First-principles data

formula  space group  system  functional  remark  maximum zone-center phonon frequency (no LO-TO splitting) [1/cm]  observed
RhGeO4  Cmmm  -  PBEsol  without LO-TO splitting  794  -
B20 RuGe  P2_13  -  r2SCAN  without LO-TO splitting  299  -
Heusler NbCo2Al  Fm-3m  +4.5% shear strain between [001] and [110]  r2SCAN  without LO-TO splitting  346  -
Ti3NbMoSi3  P4mm  -  SevenNet-l3i5 (machine-learned potential)  without LO-TO splitting  361  -
Nb5Mo  Cmmm  -3.6% uniaxial strain along [010]  HSE06  doubtful: differences from other cells or methods may come from unequal k-meshes, smearings or other settings; without LO-TO splitting  238  -
hafnium diselenide (HfSe2)  P2_1/c  -  r2SCAN  without LO-TO splitting  245  -
CdI2-type vanadium diiodide  P-3m1  +1.5% uniaxial strain along [1-100]  rVV10  without LO-TO splitting  188  -
Li2CaOTe  P4/mmm  -  SevenNet-l3i5 (machine-learned potential)  without LO-TO splitting  351  -
Cu2SnS3  Imm2  +2% biaxial strain in the (001) plane  r2SCAN  without LO-TO splitting  340  -
InAl3N3As  Pm  -  r2SCAN  without LO-TO splitting  724  -
Cu3Au-type ZnPt3  -  on the lattice of CoPt3  SevenNet-0 (machine-learned potential)  without LO-TO splitting  181  -
nickel tungstate (NiWO4)  P2/c  -  r2SCAN  not the ground state; without LO-TO splitting  876  highest zone-centre phonon 892 cm⁻¹ (monoclinic wolframite, single crystal, 300 K, polarized Raman scattering)
Ag2TlPO4  I-42m  on the lattice of Na2TlPO4  SevenNet-l3i5+D3(BJ) (machine-learned potential)  without LO-TO splitting  930  -
CdZn2Se3  P3m1  at 3 GPa  HISS  without LO-TO splitting  249  -
TaTi3Si2Ge2  Pm  -  SevenNet-0 (machine-learned potential)  without LO-TO splitting  338  -
Cu2CdPbS2Se2  C2  -  r2SCAN  without LO-TO splitting  280  -
KLuO2  P6_3/mmc  -  r2SCAN+D3(BJ)-ATM  without LO-TO splitting  516  -
Pb2SiGe3  Cm  -  r2SCAN  without LO-TO splitting  364  -
HfZr2Ni  P4/mmm  on the lattice of HfZr2Pd  SevenNet-0 (machine-learned potential)  without LO-TO splitting  141  -
NbNiCuIn  F-43m  -  PET-OMat-S (machine-learned potential)  without LO-TO splitting  181  -
Y3Ru2Au  P4/mmm  -1.5% uniaxial strain along [100]  PET-OMAD-S (machine-learned potential)  without LO-TO splitting  211  -
Cu4Hg2SiGeS8  Pm  +1% uniaxial strain along [100], other dimensions held  PBEsol  without LO-TO splitting  488  -
Sc4InAl  P-6m2  -  r2SCAN  without LO-TO splitting  286  -
Sc2AlHg  Fm-3m  -  PBEsol  without LO-TO splitting  259  -